Calculated properties

Within vdW-DF3-opt2, rock-salt zinc oxide in No. 225 is found to have an atomic volume of 9.9 Å^3/atom. Experiment gives ZnO (P63mc) a volume of 11.90 Å³/atom (293 K, diffraction). Within DFT-HSE06, the (11-20) facet of Cu3Al4 intermetallic in No. 160 (film 5.5 angstroms in thickness) is found to have a calculated VBM–CBM gap of 0.00 eV.